ZrTiTe₂ (No. 187), 2 + 2 superlattice by PBEsol → density of states within about 0.4 eV of the Fermi level 0.388 states/eV per atom
LaZnSi (I41md) by PBEsol → density of states within about 0.4 eV of the Fermi level 0.648 states/eV per atom
Ca2Pd4SnGeSi2 (P4mm), 1 + 1 superlattice by HISS → density of states within about 0.4 eV of the Fermi level 0.368 states/eV per atom
NiCo3Al2 (P4/mmm) by r2SCAN → density of states within about 0.4 eV of the Fermi level 0.647 states/eV per atom, spin polarisation near the Fermi level -54.72 %, largest spin moment on one atom 1.314 μB
CoNiInSb (Pmn21) by vdW-DF-C09 → density of states within about 0.4 eV of the Fermi level 0.772 states/eV per atom
L10 CoNi, 1 + 1 superlattice by HSE06 → density of states within about 0.4 eV of the Fermi level 0.353 states/eV per atom, spin polarisation near the Fermi level -46.23 %, largest spin moment on one atom 2.009 μB; vs experiment: CoNi (Fm-3m): ordered moment = 1.8 μB (for Co, neutron diffraction)
LuSe2 (P4/nmm) by WC → density of states within about 0.4 eV of the Fermi level 0.151 states/eV per atom
HfSc₂Au (No. 123) by HSE06 → density of states within about 0.4 eV of the Fermi level 0.794 states/eV per atom
TaSeS (No. 8) by rMS-RPBEl → density of states within about 0.4 eV of the Fermi level 0.458 states/eV per atom
WC₂ (No. 166) by PBEsol → density of states within about 0.4 eV of the Fermi level 0.269 states/eV per atom
PdCd₄Au₂ (No. 115) by rSCAN → density of states within about 0.4 eV of the Fermi level 0.320 states/eV per atom
Ge2SnPbC2 (Pmm2), 2 + 2 superlattice by HSE06 (remark: doubtful: the cells may differ in a second way, such as a distortion that only some of them made, so their differences needn't come from the stated change) → density of states within about 0.4 eV of the Fermi level 0.232 states/eV per atom
TiCoNiAl₂ (No. 7), 2 + 2 superlattice by optPBE-vdW → density of states within about 0.4 eV of the Fermi level 0.908 states/eV per atom, spin polarisation near the Fermi level -9.00 %, largest spin moment on one atom 0.709 μB
PtMn₄ (No. 87) by MS-B86bl (remark: not the ground state; doubtful) → density of states within about 0.4 eV of the Fermi level 1.380 states/eV per atom
Cr6CuPt (Pm-3), 1 + 1 superlattice by HSE06 → density of states within about 0.4 eV of the Fermi level 0.863 states/eV per atom
HgGeBiSb (No. 24), 1 + 1 superlattice by r2SCAN → density of states within about 0.4 eV of the Fermi level 0.140 states/eV per atom
Nb4Te4SeS (P2/m), 2 + 2 superlattice by PBEsol → density of states within about 0.4 eV of the Fermi level 0.400 states/eV per atom
USbTe (No. 129) by WC → density of states within about 0.4 eV of the Fermi level 2.123 states/eV per atom, spin polarisation near the Fermi level 86.36 %, largest spin moment on one atom 2.297 μB; vs experiment: ordered moment = 1.93 μB (tetragonal P4/nmm, single crystal, for U, magnetization)
Ni₄In₃Sn₃ (No. 13), 2 + 2 superlattice by WC → density of states within about 0.4 eV of the Fermi level 0.417 states/eV per atom
NbCd₃ (No. 221) by PBEsol → density of states within about 0.4 eV of the Fermi level 0.469 states/eV per atom
Nb₃Ti₂Mo₂ (No. 166) by LDA → density of states within about 0.4 eV of the Fermi level 1.184 states/eV per atom
Nb2Ir2SiGe (P-6m2) by LDA → density of states within about 0.4 eV of the Fermi level 0.355 states/eV per atom
Hf₃Sn (No. 223) by BLYP → density of states within about 0.4 eV of the Fermi level 1.140 states/eV per atom
CoIrAl₂ (No. 123), 1 + 1 superlattice by PBEsol (remark: doubtful: the average over energy may be far from the value at the Fermi level itself, and can even change the other way) → density of states within about 0.4 eV of the Fermi level 0.335 states/eV per atom